DFT results

compound & symmetry & system & measured & theory & remark & result \\
\hline
Nb4FeSe8 & C2/m & - & - & PBE+D3(BJ) & - & mean interlayer spacing ⟨d⟩ 12.14 Å \\
PtS & P42/mmc & - & a = 3.47, c = 6.11 Å (cooperite, tetragonal), density 10.04 g/cm³ (300 K) & GGA-PBE & - & unit-cell parameter a 3.530 Å; lattice parameter c 6.108 Å; crystallographic density Dx 9.913 g/cm³; mean nearest-neighbour (NN) spacing 2.334 Å; shortest interatomic distance 2.334 Å \\
GeSiO4 & Cmmm & (010) surface, 15.3 Å film & - & GGA-PBEsol & - & EA 5.54 eV \\
Ta3NbS8 & - & sheet & - & GGA-PBEsol & doubtful & density of states within about 0.4 eV of the Fermi energy 0.596 states/eV per atom \\
Cd5Se4Te & I-4m2 & (1 0 0) face, 8.9 Å thick layer & - & revPBE & - & VBM depth below vacuum 5.41 eV \\
Li2ScBiS4 & C2/m & - & - & PET-OMat-S+D3(BJ) (machine-learned potential) & - & shear modulus (VRH average) 35.60 GPa; Young's modulus E in the Hill approximation 88.14 GPa; ν_VRH 0.238; longitudinal sound speed in the polycrystalline material 4.872 km s⁻¹; speed of sound (shear waves, polycrystal) 2.857 km s⁻¹; Debye temperature from elastic constants 354.3 K \\
Cs2SnCl6 & Fm-3m & - & optical gap 4.66 eV (diffuse reflectance) & HSEsol & - & calculated direct gap Eg,dir 3.791 eV \\
WAl2 & Cmmm & - & - & LDA & - & unit-cell parameter a 3.651 Å; lattice parameter b 11.73 Å; lattice parameter c 4.111 Å; crystallographic density Dx 8.971 g/cm³; mean nearest-neighbour (NN) spacing 2.641 Å; shortest interatomic distance 2.623 Å \\
MoTe4Br & - & neutral V_{Te} center (site 1 of 4) in a sheet, 36-site supercell & - & HSE06@PBE & - & calculated widest gap in the density of states around EF 1.348 eV; calculated E_LUMO − E_HOMO 1.348 eV \\
TaHgS2 & R-3m & (11-20) face, 9.9 Å thick layer & - & PET-MAD-S 1.6 (machine-learned potential) & - & surface energy γ 0.50 J m-2 \\
elemental silicon-II & - & (0 0 1) face, 4.6 Å thick layer & Si (Fd-3m): surface energy 1.24 J/m² (single crystal, solid-vapour) & GGA-PBEsol & - & surface energy γ 1.10 J m-2 \\
KRbHfCl6 & F-43m & - & - & GGA-PBEsol & - & B0 17 GPa \\